Calculations on a Si2COS(010) slab in Cc, no. 9 (12.3 Å thin film) with GGA-PBEsol yield a calculated E_gap of 1.99 eV.

With rev-vdW-DF2, we obtain for WMoSe4 in Pmma a calculated E_gap of 0.73 eV. Experiment gives Mo0.5W0.5Se2 (monolayer, P63/mmc) an optical gap of 1.65 eV (monolayer, 12 K, photoluminescence).

With HSE06@PBE, we obtain for a zinc-blende ZnSe(110) slab (11.9 Å thin film) a calculated E_gap of 2.74 eV. Measurements on bulk ZnSe (F-43m) find a band gap of 2.82 eV.

With HSEsol, we obtain for a beta-Sn3N4(0001) slab in P63/m, no. 176 (8.6 Å thin film) a calculated E_gap of 0.95 eV. Experiment gives bulk Sn3N4 (γ, spinel, Fd-3m) a band gap of 1.6 eV (direct, approximate).

With GGA-PBE, we obtain for a (10-10)-oriented surface of NiZnSn2 intermetallic in P-3m1, no. 164 (14.4 Å thin film) a calculated E_gap of 0.00 eV.

Calculations on Ti2PtNiSi2 (titanium platinum nickel silicide) in P21/m, no. 11 with GGA-PBE yield a calculated E_gap of 0.00 eV.

With HSEsol, we obtain for SnSb2Te4 in R-3m a calculated E_gap of 0.22 eV.

Calculations on a rock-salt ScN(110) slab (6.3 Å thin film) with GGA-PBEsol yield a calculated E_gap of 0.86 eV. As measured, bulk ScN (Fm-3m) has a band gap of 0.9 eV.

With PBE+D3(BJ), we obtain for a (11-20)-oriented surface of MgZnO2 (magnesium zinc oxide) in P3m1, no. 156 (9.8 Å thin film) a calculated E_gap of 2.11 eV. Experimentally, Mg0.5Zn0.5O (alloy) has a band gap of 4.5 eV (film, metastable solid solution).

With GGA-PBE, we obtain for SiGeC2 in P-4m2, no. 115 a calculated E_gap of 1.50 eV.

Calculations on a sheet of YInTe2Cl2 in Pc (2 layers) with PBE+D3(BJ) yield a calculated E_gap of 1.46 eV.

Calculations on a 2D slab of Ga6Te2SSe3 with HSE yield a calculated E_gap of 2.70 eV.

Calculations on a (110)-oriented surface of Hf2TaNbC4 (hafnium tantalum niobium carbide) in P4/mmm, no. 123 (11.4 Å thin film) with RPBE yield a calculated E_gap of 0.00 eV.

With DFT-LDA, we obtain for Ga3AlN2P2 in Cm, no. 8 a calculated E_gap of 0.27 eV.

With revPBE, we obtain for the (010) surface of ZrTi7N4 in Amm2 (10.5 Å film) a calculated E_gap of 0.00 eV.

With HSE, we obtain for a (11-20)-oriented surface of CdHgTe2 (cadmium mercury telluride) in P3m1, no. 156 (9.2 Å thin film) a calculated E_gap of 1.89 eV.

Calculations on a cubic ZnTe(110) slab (19.3 Å thin film) with GLLB-SC yield a calculated E_gap of 2.52 eV. When bulk ZnTe (F-43m) is measured, the band gap is 2.39 eV (2 K).

Calculations on a film with its surfaces parallel to the (110) planes of TiH2 (titanium hydride) (roughly 8 angstroms thick) with r²SCAN yield a calculated E_gap of 0.00 eV.

Calculations on a 2D slab of InAlS3 (indium aluminum sulfide) in Cm, no. 8 (2L) with HSE yield a calculated E_gap of 1.96 eV.

With DFT-LDA, we obtain for a (010)-oriented surface of NbMo5 intermetallic in Cmmm, no. 65 (13.3 Å thin film) a calculated E_gap of 0.00 eV.

Calculations on HfZrSn2S8 (hafnium zirconium tin sulfide) in C2/m, no. 12 with HSE yield a calculated E_gap of 1.19 eV.

Calculations on Al2Ga4P3As3 in P1, no. 1 with PBEsol0 yield a calculated E_gap of 2.69 eV.

With DFT-LDA, we obtain for a chalcopyrite CuInSe2(110) slab (8.2 Å thin film) a calculated E_gap of 0.74 eV. Experimentally, bulk CuInSe2 (chalcopyrite, I-42d) has a band gap of 1.02 eV (300 K).

With r²SCAN+rVV10, we obtain for a 2D slab of NbWS4 (niobium tungsten sulfide) in C2/m, no. 12 (2L) a calculated E_gap of 0.00 eV.